Calculated properties

| formula | symmetry | case | method | remark | result | measured |
|---|---|---|---|---|---|---|
| orthorhombic Ni3Au3Ag2 | Fmm2, #42 | - | MACE-MPA-0 (machine-learned potential) | - | transverse acoustic velocity vT in polycrystalline form 1.623 km/s; Debye temperature from elastic constants 219.0 K | - |
| monoclinic LiHSe (lithium hydrogen selenide) | Cc, #9 | +1.6% uniaxial strain along [001] | MS1 | - | atomic volume 18.5 A^3/atom | - |
| rhombohedral InLaTe2 | R3m, #160 | - | r²SCAN | - | directional harmonic mean hole mass ⟨1/mh*⟩⁻¹ 0.263 m_e | - |
| chalcopyrite MgSiAs2 | I-42d | -1.5% biaxial strain in the (001) plane | r²SCAN | - | lowest q = 0 optical phonon frequency ν_opt (minus sign if imaginary) 83.13 1/cm | - |
| rhombohedral Cd3ZnSeTe3 | R3m, #160 | - | optB88-vdW | - | theoretical Eg (direct) 0.256 eV | - |
| tetragonal Mo2CuAl5 | P4/mmm, #123 | - | r²SCAN | - | enthalpy of formation -0.31 eV per atom | - |
| α-nickel(II) sulfide | P63/mmc, #194 | - | r²SCAN | - | atomic volume 13.1 A^3/atom | volume = 13.60 Å³/atom (diffraction) |
| tetragonal Ti2SiC | P4/mmm, #123 | +1% uniaxial strain along [100] | GGA-PBEsol | - | atomic volume 13.0 A^3/atom | - |
| trigonal CsScCdF6 | P312, #149 | - | r2SCAN+SOC | - | enthalpy of formation -3.40 eV per atom | - |
| FeSi-type RuGe | - | +2.25% biaxial strain in the (111) plane, other dimensions held | PET-OMat-S (machine-learned potential) | - | energy relative to the unstrained structure 17.25 meV per atom; mean in-plane stress (negative in compression) 7.938 GPa | - |
| orthorhombic Sr2Mg3O5 | Immm, #71 | - | r²SCAN | - | theoretical Eg (direct) 2.462 eV | - |
| AuBiOTe | Cmme | at 1.5 GPa | GGA-PBEsol | without LO-TO splitting | highest Γ-point phonon frequency 378 1/cm | - |
| cubic K2Te (potassium telluride) | Fm-3m, #225 | +1.5% uniaxial strain along [001] | LDA | - | atomic volume 41.3 A^3/atom | unstrained K2Te (Fm-3m): volume = 45.15 Å³/atom (diffraction) |
| anatase-type SnO2 | I41/amd | - | GGA-PBEsol | - | energy difference ΔE with respect to the Pnma phase -58.29 meV per atom | - |
| triclinic CdHg5S2Se4 | P1, #1 | -1% biaxial strain in the (001) plane | WC | - | theoretical energy gap 0.00 eV | - |
| tetragonal Nb3Mn2Fe | P4/mmm, #123 | - | r²SCAN | - | electronic density of states near the Fermi level (within about 0.2 eV) 0.582 states/eV per atom; electron spin polarization in an energy window around EF 45.76 %; Voigt–Reuss–Hill shear modulus 86.07 GPa; Young's modulus (Voigt–Reuss–Hill average) 227.5 GPa; elastic tensor component C11 391.8 GPa; elastic tensor component C12 120.0 GPa | - |
| rhombohedral MgCN2 (magnesium cyanamide) | R-3m, #166 | - | HSE06 | - | theoretical energy gap 5.15 eV | - |
| Heusler MnFe2Si | - | +1.5% uniaxial strain along [001] | r²SCAN | - | atomic volume 10.7 A^3/atom | unstrained MnFe2Si (Fm-3m): volume = 10.92 Å³/atom (diffraction) |
| Be5Ti | P6/mmm | - | rSCAN | - | atomic volume 9.4 A^3/atom | - |
| monoclinic CdIn2S2Se2 | C2, #5 | - | mTASK | - | theoretical energy gap 2.76 eV | CdIn2S2Se2 (phase not stated): band gap = 1.95 eV (298 K) |
| InGa2Al3Sb6 | P3m1 | - | GGA-PBEsol | - | lowest q = 0 optical phonon frequency ν_opt (minus sign if imaginary) 26.30 1/cm; direction-averaged lattice contribution to the thermal conductivity at 300 K 13.23 W/(m·K); lattice contribution to the thermal conductivity normal to the c axis at 300 K 15.39 W/(m·K); directionally averaged lattice thermal conductivity at 300 K without isotope scattering 13.38 W/(m·K) | - |
| Pb3SeTe2 | Immm | - | LC-ωPBE | - | theoretical Eg (direct) 4.284 eV | - |
| monoclinic Ba2V3O9 | P21, #4 | +1% biaxial strain in the (001) plane | HSE06 | - | theoretical energy gap 2.93 eV | - |
| Pb2MnO3 | Immm | - | PBEsol+U | not the ground state | electronic density of states near the Fermi level (within about 0.2 eV) 0.154 states/eV per atom; electron spin polarization in an energy window around EF 2.01 %; largest local magnetic moment (spin contribution) 3.904 μB | - |